monoclinic C10H4Br4N2 (#9) / LDA / calculated lowest direct bandgap 3.142 eV
cubic NbAlBa2O6 (#225), (111) plane strained biaxially by +1% / SevenNet-l3i5+D3(BJ) (machine-learned potential) / E_strain 2.887 meV/atom / average in-plane normal stress (+ tensile, − compressive) 3.526 GPa
monoclinic PtSnTi2S8 (#10), (001) plane strained biaxially by -0.5% / r²SCAN+D3(BJ) / length of lattice vector a 6.031 angstrom / b-axis length 3.490 angstrom / lattice parameter c 11.45 angstrom / density ρ 4.590 g/cm³ / average distance from each atom to its closest neighbor 2.431 angstrom / minimum first-shell coordination distance d_min of Sn 2.508 angstrom
SrTaNO2 (P4mm) / TASK / electron effective mass 0.53 m_e
rhombohedral Sc3BiO6 (#148), at the lattice parameters of YSc3O6 / PBEsol / optical transition energy (median) 6.795 eV
orthorhombic MnAlSb2O8 (#65) / r2SCAN / density ρ 5.841 g/cm³ / average distance from each atom to its closest neighbor 1.941 angstrom / length of lattice vector a 6.357 angstrom / b-axis length 6.749 angstrom / lattice parameter c 6.009 angstrom / average of the 6 shortest interatomic distances from the Al site 1.938 angstrom
orthorhombic CO2 (#60), P = 1.5 GPa / HSE06+D3 / calculated band gap 8.44 eV
monoclinic Pt6Sr2Si (#12) / HSE06 / calculated band gap 0.00 eV
tetragonal Sn2InAu12 (#87) / TM / DOS within ~0.4 eV of EF 0.272 states/eV per atom
tetragonal CuNa2Cl3 (#139) / LDA (remark: doubtful: it includes the strain energy of another functional's geometry) / ΔEf -1.37 eV per atom
rhombohedral Al5Ag9Si (#146) / r²SCAN+rVV10 / ΔEf 0.07 eV per atom
trigonal Hf3S5Te (#156), +4.5% [11-20]/[0001] shear strain / r²SCAN+D3(BJ) / average distance from each atom to its closest neighbor 2.569 angstrom / minimum first-shell coordination distance d_min of Hf 2.504 angstrom / longest Hf–X distance (X = first-shell neighbor) 2.551 angstrom
2H-TaTe2 (P63/mmc) / LDA / DOS within ~0.2 eV of EF 0.949 states/eV per atom
tetragonal MgNaSb (#129), uniaxial strain ε = +1% along [110] / PBEsol (remark: doubtful) / static dielectric constant ε0 17.6
chalcopyrite CdGeP2 (I-42d) / LDA / strong-absorption onset (α = 10 μm⁻¹) 1.708 eV / R at 589 nm 43.66 % / real part of the complex refractive index at 589 nm 4.289 / extinction coefficient k at 589 nm 1.573 / real part of the complex refractive index at 193 nm 1.341 / extinction coefficient k at 193 nm 2.483; vs observed: refractive index 3.15 (chalcopyrite, at 10600 nm)
ε-NbN, P = 3 GPa / TM / cell volume per atom 10.7 A^3/atom; vs observed: NbN (Fm-3m) at ambient pressure: volume 10.52 Å³/atom (diffraction)
Ir3Fe3Cu2 (Cmmm), -3.6% biaxial strain in the (001) plane, other dimensions held / r2SCAN / DOS within ~0.2 eV of EF 0.670 states/eV per atom / spin polarization ratio near the Fermi energy -6.13 % / maximum atom-resolved spin moment 2.843 μB
cubic ZnPd2Li (#225) / rMS-RPBEl / DOS within ~0.2 eV of EF 0.173 states/eV per atom / mean Fermi speed 10.38 10⁵ m/s
triclinic C9H8ClNO3 (#2), P = 6 GPa / LDA (remark: doubtful) / hole effective mass (harmonic mean over directions) 3.837 m_e
Sn3Ni2 (P-3m1) / HSE06 / DOS within ~0.2 eV of EF 0.357 states/eV per atom
La2Cu2ZnCd (P-3m1) / MACE-MPA-0 (machine-learned potential) (remark: without LO-TO splitting) / ω_max(Γ) 142 cm-1
tetragonal PtCoBa2N (#123) / PBEsol (remark: not the ground state; doubtful) / cell volume per atom 21.7 A^3/atom
HfCr4Al3 (P4/mmm), on the lattice of TaCr4Al3 / PBEsol / net spin moment 1.17 μB per atom
tetragonal Hf2OCl5 (#139), (001) plane strained biaxially by +2% / HSE06 / calculated band gap 0.00 eV
Pb2Y2ZnW2O12 (R-3) / PBE0 / calculated lowest direct bandgap 4.519 eV
InSnCrCl6 (P3) / LDA (remark: doubtful: it includes the strain energy of another functional's geometry) / ΔEf -1.13 eV per atom
monoclinic Mo2V7 (#12) / BEEF-vdW / DOS within ~0.2 eV of EF 1.388 states/eV per atom
monoclinic NiAu3Mo (#15) / N12 (remark: doubtful: it includes the strain energy of another functional's geometry) / ΔEf 0.24 eV per atom
triclinic ordered Mg1.5Zn0.5PbS2Se (#1), (001) plane strained biaxially by +0.75% / mBJ / calculated lowest direct bandgap 2.694 eV
monoclinic PdTeO3 (#11), (001) plane strained biaxially by -1% / r²SCAN+rVV10 / cell volume per atom 14.9 A^3/atom
Ti2V3Fe (R-3m) / HSEsol / DOS within ~0.2 eV of EF 0.455 states/eV per atom / G_VRH 82.26 GPa / isotropic Young's modulus in the Voigt–Reuss–Hill (VRH) scheme 217.8 GPa / elastic modulus C11 302.6 GPa / elastic modulus C12 146.0 GPa / elastic modulus C13 155.7 GPa
tetragonal ordered YGa0.5Al0.5 (#123) / PBEsol / density ρ 5.118 g/cm³ / average distance from each atom to its closest neighbor 3.060 angstrom / length of lattice vector a 3.538 angstrom / lattice parameter c 7.116 angstrom / average of the 8 shortest interatomic distances from the Ga site 3.050 angstrom